Computed values

orthorhombic TaVS₄ (Pmc2₁)
functional: r2SCAN+rVV10
average volume per atom: 19.4 Å³ per atom

rhombohedral Si₅O(AsO₄)₆ (R-3)
functional: r2SCAN+rVV10
average volume per atom: 13.0 Å³ per atom

rock salt yttrium monosulfide
functional: r2SCAN
average volume per atom: 21.1 Å³ per atom
experimental value: volume = 20.65 Å³/atom (diffraction)

hexagonal SrGaSbO (P6₃mc)
functional: r2SCAN+rVV10
average volume per atom: 23.4 Å³ per atom

Cu4S3 (R-3m)
functional: PBEsol
average volume per atom: 15.4 Å³ per atom

cubic LiFeIr₂ (Fm-3m)
functional: r2SCAN
average volume per atom: 12.6 Å³ per atom

tetragonal HfTiTe (P4/nmm)
functional: optB86b-vdW
average volume per atom: 22.5 Å³ per atom

monoclinic cuprous oxide (C2/m)
functional: r2SCAN+U+rVV10
average volume per atom: 12.9 Å³ per atom
experimental value: Cu2O (Pn-3m): volume = 12.96 Å³/atom (diffraction)

monoclinic RbY₄TaO₉ (P2₁/m)
functional: r2SCAN+rVV10
average volume per atom: 14.3 Å³ per atom

trigonal KLa₂Te₃ (P-3m1)
functional: r2SCAN+rVV10
average volume per atom: 36.6 Å³ per atom

rhombohedral Mg₂MoB₄ (R-3m)
functional: LDA
average volume per atom: 10.4 Å³ per atom

triclinic Al₁₅Sn₈SbO₃₂ (P1)
functional: r2SCANh
average volume per atom: 14.3 Å³ per atom

half-Heusler HfIrBi
functional: r2SCAN
average volume per atom: 22.0 Å³ per atom

Y6Ni16Ge7 (Fm-3m)
functional: r2SCAN
average volume per atom: 14.4 Å³ per atom

Li2CaBr4 (I4/mmm)
functional: r2SCAN+rVV10
average volume per atom: 25.5 Å³ per atom

monoclinic K₃YRh₂Te₆ (C2/m)
functional: r2SCAN+rVV10
average volume per atom: 30.1 Å³ per atom

Nb12Sb7Te21 (R3m)
functional: r2SCAN+rVV10
average volume per atom: 24.0 Å³ per atom

Cs4InGa3Se8 (Cc)
functional: r2SCAN
average volume per atom: 33.3 Å³ per atom

K4Nb12O19 (I4/mmm)
functional: r2SCAN
average volume per atom: 13.5 Å³ per atom

pyrochlore La2Hf2O7 (Fd-3m)
functional: PBEsol
average volume per atom: 14.0 Å³ per atom

trigonal B₄AsP₃ (P3m1)
functional: r2SCAN+rVV10
average volume per atom: 12.1 Å³ per atom

trigonal Ni₆Ag₃Cd₂In₁₃ (P-3m1)
functional: r2SCAN
average volume per atom: 19.6 Å³ per atom

trigonal Ti₂PtB₃ (P-3m1)
functional: r2SCAN
average volume per atom: 10.4 Å³ per atom

rhombohedral potassium niobate
functional: r2SCAN
average volume per atom: 13.0 Å³ per atom
experimental value: KNbO3 (P4mm): volume = 12.98 Å³/atom (diffraction)

tetragonal CsNi₂Si₂ (I4/mmm)
functional: r2SCAN
average volume per atom: 22.2 Å³ per atom

Y2O3 (R-3c)
functional: PBEsol
average volume per atom: 14.3 Å³ per atom
experimental value: Y2O3 (Ia-3): volume = 15.07 Å³/atom (298 K, diffraction)

monoclinic GdSiS₃ (P2₁/c)
functional: r2SCAN
average volume per atom: 21.7 Å³ per atom

tetragonal SrSn₄S₅ (I4/m)
functional: r2SCAN+rVV10
average volume per atom: 25.0 Å³ per atom

hexagonal perovskite Ba₅Ta₄O₁₅
functional: HSE06
average volume per atom: 14.3 Å³ per atom
experimental value: volume = 14.23 Å³/atom (diffraction)

Ba6Zn2Ta3WO18 (I4/mmm)
functional: r2SCAN
average volume per atom: 13.7 Å³ per atom

BiSbO3 (P21212)
functional: r2SCAN
average volume per atom: 17.6 Å³ per atom

orthorhombic CdPd₂Te₆ (Pbca)
functional: r2SCAN+rVV10
average volume per atom: 26.5 Å³ per atom